Computed values

compound & symmetry & theory & volume [Å³ per atom] & observed \\
\hline
potassium nitrite (KNO2) & P21/c & GGA-PBEsol & 18.0 & KNO2 (Cm): volume 18.41 Å³/atom (diffraction) \\
BeHg3S4 & P-43m & MACE-MPA-0 (machine-learned potential) & 23.1 & - \\